DFT results

crystal & symmetry & functional & density of states within about 0.2 eV of the Fermi energy [states/eV per atom] & largest local magnetic moment (spin contribution) [μ_B] & maximum on-site orbital magnetic moment (absolute value) [μ_B] & experiment \\
\hline
Heusler TiCo2Sn & Fm-3m & PBEsol+SOC & 0.391 & 1.029 & 0.039 & ordered moment = 1.03 μB (for Co, Moment per Co) \\